First-principles data

Compound	Symmetry	Case	Functional	Remark	Result	expt.
orthorhombic AcAg₂BS₄	I222	-3.6% uniaxial deformation along [100], cell otherwise fixed	hybrid DFT (HSE06)	doubtful	energy relative to the unstrained cell 10.34 meV/atom; uniaxial stress, positive in tension -4.691 GPa	-
monoclinic AgAlSe₂O₈	C2/m	-	DD-r2SCANH	-	computed smallest direct gap 5.762 eV	-
tetragonal RuPd₂NiGe₂	P4̄m2	+1.5% uniaxial deformation along [001], cell otherwise fixed	DFT (r2SCAN)	-	density of states within about 0.2 eV of the Fermi level 0.747 states/eV per atom; energy relative to the unstrained cell 2.883 meV/atom; uniaxial stress, positive in tension 4.080 GPa	-
orthorhombic HfNb₃Sn₂	Amm2	-	optB86b-vdW	-	density of states within about 0.2 eV of the Fermi level 0.695 states/eV per atom	-
MgVFe4	F-43m	-	DFT (LDA)	doubtful	net magnetic moment 0.94 μB per atom	-
trigonal CaZn₂P₂	P3̄m1	-3% (0001) biaxial strain	PET-OMat-S (machine-learned potential)	-	volume 18.6 Å³ per atom	unstrained CaZn2P2 (P-3m1): volume 19.31 Å³/atom (diffraction)
cubic Ba₃AsBr₃	Pm3̄m	-	DFT (r2SCAN)	doubtful	static dielectric constant 11.4	-
hexagonal La₂AuZnSi₂	P6̄m2	-	PET-OMAD-S (machine-learned potential)	-	elastic constant C44 48.37 GPa; Poisson's ratio (Hill average) 0.280; longitudinal speed of sound in a polycrystal 4.375 km/s; transverse speed of sound in a polycrystal 2.420 km/s; elastic Debye temperature 285.8 K	-
monoclinic RbTlSb₂S₄	C2	-	MS2	-	hole mass (harmonic mean over directions) 0.672 m_e	-
monoclinic Li₂AlIrO₄	P2/m	+2% biaxial strain parallel to (100), zero out-of-plane strain	hybrid DFT (HSE06)	-	computed band gap 3.38 eV	-
orthorhombic PtBiTe	Pmn2₁	-	DFT-PBEsol	-	lowest optical phonon at the zone centre (negative if imaginary) 51.98 cm⁻¹	-
hexagonal YZrPt₄Al₂	P6̄m2	-	DFT (LDA)	-	density of states within about 0.2 eV of the Fermi level 0.565 states/eV per atom	-
tetragonal PtCuIn₄	I422	-	DFT (LDA)	doubtful: it includes the strain energy of another functional's geometry	formation energy -0.23 eV per atom	-
rhombohedral NaSnCl₃	R3c	-	DFT (r2SCAN)	-	density 2.736 g/cm³; mean distance to the nearest neighbour 2.626 Å; lattice constant a 7.390 Å; lattice constant c 19.09 Å; mean distance from Sn to its 3 nearest neighbours 2.596 Å	-
cubic Pd₃Al	Pm3̄m	-	PBEsol+SOC	-	density of states within about 0.2 eV of the Fermi level 0.800 states/eV per atom; mean Fermi velocity 3.444 10⁵ m/s	-
SbTeSe	C2/m	-	DFT (r2SCAN)	-	computed band gap 0.22 eV	-